Simulation summary

HSE06 gives La6Pd3PtGe4 [#5] a theoretical VBM–CBM gap of 0.00 eV. HSE12s+SOC gives ScZr2NbC4 [Imma] a theoretical VBM–CBM gap of 0.00 eV. PBEsol gives Y2Ag2Te3Se [#164] a theoretical VBM–CBM gap of 0.29 eV. r2SCAN gives the Sc4Ru2PdGa (11-20) surface [#166] (6.8 Å film) a theoretical VBM–CBM gap of 0.00 eV. HSE06 gives the AuBi (010) surface [#70] (9.1 Å film) a theoretical VBM–CBM gap of 0.00 eV. HSE06 predicts that the TiCoAl (100) surface [#107] (7.0 Å film) has a theoretical VBM–CBM gap of 0.00 eV. vdW-DF-cx gives rhodium diarsenide (RhAs2) [#14] a theoretical VBM–CBM gap of 0.26 eV. When it is measured, the optical gap is 1.15 eV (300 K, direct). HSE06 predicts that ScCr2Te4 [#12] has a theoretical VBM–CBM gap of 0.00 eV. HSE06 predicts that the chalcopyrite CuBSe2 (110) surface (7.4 Å film) has a theoretical VBM–CBM gap of 2.23 eV. HISS predicts that a thin (001)-oriented layer of RhSb (about 10 Å thick, with Bi for the outermost Sb) has a theoretical VBM–CBM gap of 0.00 eV. LDA predicts that Rh2SnPb3 [#42] has a theoretical VBM–CBM gap of 0.00 eV. HSE06 predicts that Na3ErCl6 [P21/c] has a theoretical VBM–CBM gap of 5.33 eV. HISS gives Ti4CrN5 [#139] (remark: not the ground state) a theoretical VBM–CBM gap of 0.00 eV. mBEEF predicts that TaIr [#141] has a theoretical VBM–CBM gap of 0.00 eV. optB86b-vdW gives AuBi2Sb [#166] a theoretical VBM–CBM gap of 0.00 eV. HSE06 predicts that TiZrCoSi2 [#22] has a theoretical VBM–CBM gap of 0.00 eV. r2SCAN+rVV10 predicts that NbRh [Pmma] has a theoretical VBM–CBM gap of 0.00 eV. In the lab, it shows a band gap of 0 eV (B19, a metal, no gap). HSE06 gives the ZnInPS (11-20) surface [#160] (12.0 Å film) a theoretical VBM–CBM gap of 2.31 eV. r2SCAN gives the TiTa (001) surface [#129] (19.3 Å film) a theoretical VBM–CBM gap of 0.00 eV. LDA predicts that a thin (001)-oriented layer of BaCuSe2 (about 9 Å thick (on the ordered crystal's own axes), with Te for the outermost Se) has a theoretical VBM–CBM gap of 0.00 eV. LDA gives the YNi4As2 (001) surface [#136] (3.7 Å film) a theoretical VBM–CBM gap of 0.00 eV. r2SCAN+rVV10 gives a 2D slab of Sc2BiSbTe6 [#8] (1 layer) a theoretical VBM–CBM gap of 1.00 eV. HSE06 predicts that the K4CdBi2 (11-20) surface [#166] (15.2 Å film) has a theoretical VBM–CBM gap of 0.60 eV. HSE06 gives tin ditelluride (SnTe2) [#164] a theoretical VBM–CBM gap of 0.00 eV. r2SCAN gives the (001) surface of LaCuGe2 [Cmcm] (6.3 Å film) a theoretical VBM–CBM gap of 0.00 eV. HSEsol predicts that the In4GaP5 (100) surface [#119] (6.1 Å film) has a theoretical VBM–CBM gap of 1.05 eV. In experiments on bulk Ga0.2In0.8P (alloy, F-43m), the band gap is 1.54 eV (single crystal, 300 K, direct, absorption). r2SCAN+rVV10 gives the WMo2Cr (110) surface [#99] (4.3 Å film) a theoretical VBM–CBM gap of 0.00 eV. HSE06 predicts that a thin (010)-oriented layer of LaCo2Zn5 (about 7 Å thick (on the ordered crystal's own axes)) has a theoretical VBM–CBM gap of 0.00 eV. HSE06 predicts that Zr2TiN2 [#12] has a theoretical VBM–CBM gap of 0.00 eV. WC predicts that Ag12AlGa5 [#189] has a theoretical VBM–CBM gap of 0.00 eV. HSE06+D3 gives a 2D slab of zirconium diselenide (ZrSe2) [#186] (1 layer) a theoretical VBM–CBM gap of 1.20 eV. Measurements on ZrSe2 (P-3m1) find a band gap of 1.1 eV (film, doped, 1 layer, 300 K, ARPES). WC predicts that CdIrSn2 [#63] has a theoretical VBM–CBM gap of 0.00 eV.